With DFT-r2SCAN, we obtain for rhombohedral LiSnAs (lithium tin arsenide) (R3̄m) (biaxially strained by -1% in the (101̄0) plane) an a-axis length of 4.223 Å, a lattice parameter c of 25.81 Å, a theoretical density of 5.055 g/cm³, an average distance from each atom to its closest neighbor of 2.671 Å, a shortest bond length from Li to its first coordination sphere of 2.611 Å and a longest Li–neighbour distance in the first coordination sphere of 2.953 Å.
Calculations on In2Au3Sb5 (R3m) with DFT-PBEsol yield an a-axis length of 4.450 Å, a lattice parameter c of 53.75 Å, a theoretical density of 7.724 g/cm³ and an average distance from each atom to its closest neighbor of 2.684 Å.
With DFT-HSE06, we obtain for cubic antiperovskite Ca3GeO (Pm-3m) an a-axis length of 4.717 Å, a theoretical density of 3.305 g/cm³, an average distance from each atom to its closest neighbor of 2.554 Å, a shortest bond length from O to its first coordination sphere of 2.358 Å and a longest O–neighbour distance in the first coordination sphere of 2.358 Å. In the lab, it shows a = 4.728 Å (diffraction).
With DFT-r2SCAN, we obtain for Mg5S4Te (I-4m2) an a-axis length of 4.140 Å, a lattice parameter c of 28.72 Å, a theoretical density of 2.546 g/cm³, an average distance from each atom to its closest neighbor of 2.497 Å, a shortest bond length from S to its first coordination sphere of 2.467 Å and a longest S–neighbour distance in the first coordination sphere of 2.480 Å.
With HSE06+D3, we obtain for orthorhombic copper(I) dicyanamide (Cmcm) an a-axis length of 3.577 Å, a cell parameter along the b axis of 6.214 Å, a lattice parameter c of 15.64 Å, a theoretical density of 2.476 g/cm³ and an average distance from each atom to its closest neighbor of 1.290 Å. When it is measured, a = 3.563, b = 6.111, c = 15.259 Å (293 K, powder X-ray diffraction, on the paper's own axes).
Calculations on tetragonal Fe-Ga compound Fe₇Ga (I4/mmm) (biaxially strained by -1.5% in the (110) plane) with DFT-r2SCAN yield an a-axis length of 4.081 Å, a lattice parameter c of 11.34 Å, a theoretical density of 8.104 g/cm³, an average distance from each atom to its closest neighbor of 2.470 Å, a shortest bond length from Fe to its first coordination sphere of 2.458 Å and a longest Fe–neighbour distance in the first coordination sphere of 2.940 Å.
Calculations on rhombohedral ordered Sn₀.₅Ge₀.₅ (R3̄m) (2 GPa) with DFT-r2SCAN yield an a-axis length of 4.279 Å, a lattice parameter c of 21.27 Å, a theoretical density of 5.653 g/cm³, an average distance from each atom to its closest neighbor of 2.594 Å, a shortest bond length from Sn to its first coordination sphere of 2.620 Å and a longest Sn–neighbour distance in the first coordination sphere of 2.726 Å.
With DFT-r2SCAN, we obtain for Ti₂AlN MAX phase an a-axis length of 2.977 Å, a lattice parameter c of 13.62 Å, a theoretical density of 4.344 g/cm³ and an average distance from each atom to its closest neighbor of 2.263 Å. In experiments on it, a = 2.991 Å (hexagonal H phase) and the density is 4.3 g/cm³ (H phase, from X-ray lattice parameters).
With DFT-r2SCAN, we obtain for monoclinic Cs₂KInBr₄ (cesium potassium indium bromide) (P2/m) (1.5 GPa) an a-axis length of 8.302 Å, a cell parameter along the b axis of 4.760 Å, a lattice parameter c of 8.315 Å, a theoretical density of 3.954 g/cm³, an average distance from each atom to its closest neighbor of 3.318 Å and a shortest bond length from Br to its first coordination sphere of 3.242 Å.
Calculations on orthorhombic Ti₃MoN₂ (titanium molybdenum nitride) (Imm2) with DFT-r2SCAN yield an a-axis length of 4.158 Å, a cell parameter along the b axis of 4.174 Å, a lattice parameter c of 8.592 Å, a theoretical density of 5.959 g/cm³ and an average distance from each atom to its closest neighbor of 2.021 Å.
With DFT-r2SCAN, we obtain for Ba2ReH7 (Cm) (-0.8% biaxial strain in the (001) plane) an a-axis length of 8.032 Å, a cell parameter along the b axis of 8.627 Å, a lattice parameter c of 5.750 Å, a theoretical density of 5.437 g/cm³, an average distance from each atom to its closest neighbor of 1.892 Å and a shortest bond length from Re to its first coordination sphere of 1.680 Å.
With DFT-HSE06, we obtain for CdHgZn2S4 (R3m) an a-axis length of 3.994 Å, a lattice parameter c of 39.53 Å, a theoretical density of 5.217 g/cm³, an average distance from each atom to its closest neighbor of 2.415 Å, a shortest bond length from Hg to its first coordination sphere of 2.521 Å and a longest Hg–neighbour distance in the first coordination sphere of 2.525 Å.
Calculations on orthorhombic zirconium germanate (Cmmm) (biaxially strained by +1.5% in the (001) plane) with DFT-r2SCAN yield an a-axis length of 6.621 Å, a cell parameter along the b axis of 6.778 Å, a lattice parameter c of 3.033 Å, a theoretical density of 5.559 g/cm³, an average distance from each atom to its closest neighbor of 1.951 Å and a shortest bond length from Zr to its first coordination sphere of 2.064 Å.
With DFT-r2SCAN, we obtain for monoclinic tantalum pentoxide (C2/m) an a-axis length of 8.446 Å, a cell parameter along the b axis of 6.765 Å, a lattice parameter c of 5.603 Å, an average distance from each atom to its closest neighbor of 1.867 Å, a conventional unit cell angle β of 130.0 ° and a shortest bond length from O to its first coordination sphere of 1.841 Å.
With DFT-HSE06, we obtain for trigonal Cs₂RbBr₃ (cesium rubidium bromide) (P3̄m1) an a-axis length of 5.106 Å, a lattice parameter c of 12.54 Å, a theoretical density of 3.467 g/cm³ and an average distance from each atom to its closest neighbor of 3.593 Å.
Calculations on orthorhombic ordered Ga₀.₂₅Al₀.₇₅As₀.₇₅Sb₀.₂₅ (Amm2) with DFT-HSE06 yield an a-axis length of 4.109 Å, a cell parameter along the b axis of 8.218 Å, a lattice parameter c of 11.61 Å, a theoretical density of 4.212 g/cm³, an average distance from each atom to its closest neighbor of 2.488 Å and an average distance between As and its 4 nearest neighbours of 2.489 Å.